First-principles data

[r2SCAN meta-GGA] Pt2AcSi2 (space group I4/mmm): formation energy = -1.09 eV/atom
[r2SCAN meta-GGA] ZrCoGa (space group P-62m): formation energy = -0.53 eV/atom
[r2SCAN+rVV10] CrICl (space group Pmmn): formation energy = -0.97 eV/atom
[r2SCAN meta-GGA] PbPd5P (space group P4/mmm): formation energy = -0.44 eV/atom
[HSE06+D3] HgS2O7 (space group C2/c): formation energy = -1.07 eV/atom
[r2SCAN+rVV10] antiperovskite ZnNi3C: formation energy = -0.05 eV/atom
[GGA-PBE] MgPt8Ag (space group C2/m): formation energy = -0.25 eV/atom
[rev-vdW-DF2] IrBa2I2 (space group R-3m): formation energy = -0.70 eV/atom
[r2SCAN meta-GGA] Ac2ZnO4 (space group I4/mmm): formation energy = -2.96 eV/atom
[r2SCAN meta-GGA] α-LaS2 (space group P21/c): formation energy = -2.15 eV/atom [lab value: LaS2 (phase not stated): formation enthalpy -656 kJ/mol, or -2.27 eV/atom (298 K)]
[optB88-vdW] HfTe2 (space group P63mc): formation energy = -0.83 eV/atom
[GGA-PBE] ZnCuTe2 (space group I-42d): formation energy = -0.22 eV/atom
[r2SCAN+D4] YGeBr2Cl3 (space group P21/m): formation energy = -1.73 eV/atom
[r2SCAN+rVV10] Pd3NiTe4 (space group I-42m): formation energy = -0.20 eV/atom
[r2SCAN meta-GGA] BeNiThC (space group P4/nmm): formation energy = -0.38 eV/atom
[r2SCAN meta-GGA] Cd2Ti3 (space group P-3m1): formation energy = 0.02 eV/atom
[r2SCAN meta-GGA] AuTmO2 (space group P63/mmc): formation energy = -2.52 eV/atom
[r2SCAN meta-GGA] Ni2NdP2 (space group I4/mmm): formation energy = -1.06 eV/atom
[HSE06+D3] Mg2SnSe4 (space group I-4): formation energy = -0.95 eV/atom
[r2SCAN meta-GGA] PtLaGe2 (space group Immm): formation energy = -0.99 eV/atom
[r2SCAN+rVV10] famatinite (Cu3SbS4): formation energy = -0.31 eV/atom [lab value: formation enthalpy -248 kJ/mol (powder, 298 K, EMF)]
[GGA-PBE] Pb4Pt6B (space group R-3m): formation energy = -0.12 eV/atom
[GGA-PBE] PtTh (space group Pm-3m): formation energy = -0.98 eV/atom
[r2SCAN meta-GGA] PbRh2Th2 (space group Immm): formation energy = -0.76 eV/atom
[r2SCAN+rVV10] SbAsSe3 (space group P21/c): formation energy = -0.20 eV/atom
[r2SCAN meta-GGA] AuPd2Hf (space group I4/mmm): formation energy = -0.76 eV/atom
[r2SCAN+rVV10] Ca3Ag2K2Br10 (space group C2/m): formation energy = -1.78 eV/atom
[GGA-PBE] RhSi2 (space group Fm-3m): formation energy = -0.49 eV/atom
[GGA-PBE] La3SrSb2 (space group P4/nmm): formation energy = -0.89 eV/atom
[r2SCAN meta-GGA] Sc2Ra2O5 (space group Ima2): formation energy = -3.30 eV/atom
[r2SCAN meta-GGA] PtOs2W2 (space group Cmcm): formation energy = -0.12 eV/atom
[r2SCAN+rVV10] proustite (Ag3AsS3): formation energy = -0.15 eV/atom [lab value: formation enthalpy -111 kJ/mol (by high-temperature calorimetry)]